Computed values

We ran DFT (PBEsol) on tetragonal silver gallium disulfide and found that its atomic volume is 20.9 A^3/atom. When it is measured, the volume is 21.15 Å³/atom (diffraction). When Cd4Hg4TeS7 (space group P1) is calculated with hybrid DFT (HSE06), the mixing enthalpy with respect to I-42d CdHgS2 and I-42d CdHgTe2 is 15.49 meV/atom. We ran MS0 on the (010) surface of Mg2CdS2Se (space group Cmc21) (10.7 Å film) and found that its calculated VBM–CBM gap is 3.06 eV. We ran MACE-MPA-0 (machine-learned potential) on the (101) facet of Sc4ZrAg5 (space group P4/mmm) (thickness t = 9.9 Å) and found that its surface energy σ is 1.30 J/m². When the (100) facet of Ti3Sn2N5 (space group C2/m) (thickness t = 5.0 Å) is calculated with DFT (r2SCAN), the calculated VBM–CBM gap is 0.00 eV. We ran DFT (r2SCAN) on Sr2NiRu3Ge4 (space group C222) and found that its DOS near E_F (about ±0.4 eV) is 0.476 states/eV per atom. We ran mBEEF on the (001) surface of La5Ga2 (space group C2/c) (4.3 Å film) and found that its work function Φ is 2.87 eV. We ran r²SCAN+SOC on a neutral H interstitial in SnSb3 (space group Pmm2) (32-atom cell) and found that its DOS near E_F (about ±0.4 eV) is 0.376 states/eV per atom. We ran hybrid DFT (HSE06) on a Ni_Ir center in NaBaIrH6 (space group F-43m) (on 1 of 4 sublattice sites) (remark: doubtful: the cells may be in different spin or electronic states, so their differences needn't come from the stated change) and found that its calculated largest energy gap near the Fermi level is 3.321 eV. We ran DFT (r2SCAN) on the (101) surface of YV2Al4 (space group I4/mmm) (4.1 Å film) and found that its work function Φ is 4.64 eV. We ran DFT (PBEsol) on Sc4Ir2Pt (space group R-3m) and found that its E_form is -0.97 eV atom⁻¹. We ran hybrid DFT (HSE06) on Cu4MnTe4 (space group I-42m) and found that its magnetization M is 0.40 Bohr magnetons per atom. We ran DFT (r2SCAN) on a V_Ti^{0} center in BaPbTi2O6 (space group Amm2) (supercell of 30 atoms) and found that its calculated largest energy gap near the Fermi level is 1.125 eV and its calculated energy gap between occupied and unoccupied states is 0.855 eV. When a thin (010)-oriented layer of dicalcium manganate (~14 Å thick, indexed on the ordered crystal's axes) is calculated with PBEsol+U, the largest local magnetic moment (spin contribution) is 3.147 μB. When ScFeRuCP (space group Cmc21) is calculated with DFT (PBEsol), the atomic volume is 12.5 A^3/atom. When the (010) facet of ordered Mg0.5Zn0.5Te (space group Pna2_1) (thickness t = 13.3 Å) is calculated with DFT (PBEsol), the calculated minimum direct band gap is 2.221 eV.